{"compound": "MgAg2SnTe4", "space_group": "C2", "method": "HSE06 hybrid DFT", "volume per atom [Å³/atom]": 33.7}
{"compound": "NaAg2AlF6", "space_group": "#225", "system": "at 4.5 GPa", "method": "DFT (PBEsol)", "volume per atom [Å³/atom]": 11.8}
{"compound": "Ag3CuS2", "space_group": "#88", "system": "-1.6% isotropic strain within the (001) plane", "method": "SevenNet-0 (machine-learned potential)", "volume per atom [Å³/atom]": 20.0, "experiment": "unstrained Ag3CuS2 (I41/amd): volume = 18.41 Å³/atom (diffraction)"}
{"compound": "BeZnSn2As4", "space_group": "I-4", "method": "DFT (PBEsol)", "volume per atom [Å³/atom]": 23.4}
{"compound": "ZnCN2", "space_group": "I-42d", "method": "DFT-LDA", "volume per atom [Å³/atom]": 12.5, "experiment": "volume = 13.16 Å³/atom (293 K, diffraction)"}
{"compound": "ZrPtGe2", "space_group": "P4/nmm", "system": "at 8 GPa", "method": "MACE-MPA-0 (machine-learned potential)", "volume per atom [Å³/atom]": 16.8}
{"compound": "V2CoIrSi2", "space_group": "#115", "system": "under uniaxial strain of -2% in the [110] direction", "method": "r2SCAN meta-GGA", "volume per atom [Å³/atom]": 14.2}
{"compound": "LaAuCu2", "space_group": "#160", "method": "r2SCAN meta-GGA", "volume per atom [Å³/atom]": 20.2}
{"compound": "LuZnGe", "space_group": "#194", "method": "OFR2", "remark": "doubtful: it relaxed to a cell whose proportions differ from the given one's by over 8%", "volume per atom [Å³/atom]": 18.6}
{"compound": "3R-WS2", "space_group": "R3m", "system": "+1% uniaxial strain along [1-100]", "method": "r²SCAN+D3(BJ)", "volume per atom [Å³/atom]": 18.1, "experiment": "unstrained WS2 (R3m): volume = 17.74 Å³/atom (diffraction)"}
{"compound": "cubic perovskite KTaO3", "system": "P4mm symmetry prior to optimization", "method": "r2SCAN meta-GGA", "volume per atom [Å³/atom]": 12.8, "experiment": "volume = 12.69 Å³/atom (298 K, diffraction)"}
{"compound": "TaCr3Al2C2", "space_group": "#156", "method": "DFT (PBEsol)", "volume per atom [Å³/atom]": 11.7}
{"compound": "AuCu3-type PuAl3", "method": "DFT-LDA", "remark": "not the ground state", "volume per atom [Å³/atom]": 18.3}
{"compound": "PdRu", "space_group": "#164", "method": "r²SCAN+SOC", "volume per atom [Å³/atom]": 14.2}
{"compound": "TlGeTe3", "space_group": "#11", "system": "at 1 GPa", "method": "PET-OMat-S (machine-learned potential)", "remark": "doubtful: the cells may differ in a second way, such as a distortion that only some of them made, so their differences needn't come from the stated change", "volume per atom [Å³/atom]": 30.7}
{"compound": "Hf8NiCo3", "space_group": "#123", "system": "+2.25% isotropic strain within the (001) plane", "method": "DFT (PBEsol)", "volume per atom [Å³/atom]": 17.4}
{"compound": "SrMgSb", "space_group": "#139", "method": "DFT-LDA", "volume per atom [Å³/atom]": 28.0}
{"compound": "α-N", "space_group": "#205", "method": "PET-MAD-S 1.6+D3(BJ) (machine-learned potential)", "volume per atom [Å³/atom]": 21.6}
{"compound": "NOClF4", "space_group": "#108", "system": "at 1 GPa", "method": "PBEsol+D3(BJ)", "volume per atom [Å³/atom]": 13.0}
{"compound": "MnAl2Ge", "space_group": "#63", "system": "ferromagnetic", "method": "DFT-LDA", "remark": "doubtful", "volume per atom [Å³/atom]": 14.1}
{"compound": "ordered Zr0.5Ti0.5Co", "space_group": "#225", "system": "-0.8% isotropic strain within the (111) plane", "method": "N12", "volume per atom [Å³/atom]": 14.1}
{"compound": "Sc2Ir2Al", "space_group": "Immm", "method": "HSE06 hybrid DFT", "volume per atom [Å³/atom]": 17.6}
{"compound": "SrPdBi2O6", "space_group": "#146", "method": "DFT (PBEsol)", "volume per atom [Å³/atom]": 14.8}
{"compound": "C4H10", "space_group": "#14", "system": "at 4 GPa", "method": "rVV10", "volume per atom [Å³/atom]": 6.1}
{"compound": "beta-GeS2", "space_group": "P21/c", "method": "r²SCAN+rVV10", "volume per atom [Å³/atom]": 25.8, "experiment": "volume = 25.78 Å³/atom (diffraction)"}
{"compound": "Na2LiFeH6", "space_group": "P-3m1", "system": "spins parallel", "method": "DFT-LDA", "volume per atom [Å³/atom]": 10.1}
{"compound": "A15 V3Au", "system": "+1.5% isotropic strain within the (111) plane", "method": "DFT (PBEsol)", "volume per atom [Å³/atom]": 14.0, "experiment": "unstrained V3Au (Pm-3m): volume = 15.57 Å³/atom (diffraction)"}
{"compound": "TiCrAl6", "space_group": "#123", "method": "PET-OMat-S (machine-learned potential)", "volume per atom [Å³/atom]": 15.1}
{"compound": "MgSiS3", "space_group": "#15", "method": "r2SCAN meta-GGA", "volume per atom [Å³/atom]": 19.9}
{"compound": "Fe2PtMn3Ni2", "space_group": "#160", "method": "PET-OMat-S (machine-learned potential)", "volume per atom [Å³/atom]": 11.9}
{"compound": "Co5Al4", "space_group": "I4/mmm", "system": "-4.5% biaxial strain in the (001) plane", "method": "MEAM (force field)", "volume per atom [Å³/atom]": 11.9}
{"compound": "Ir7Ge3Si", "space_group": "#187", "method": "r2SCAN meta-GGA", "volume per atom [Å³/atom]": 15.3}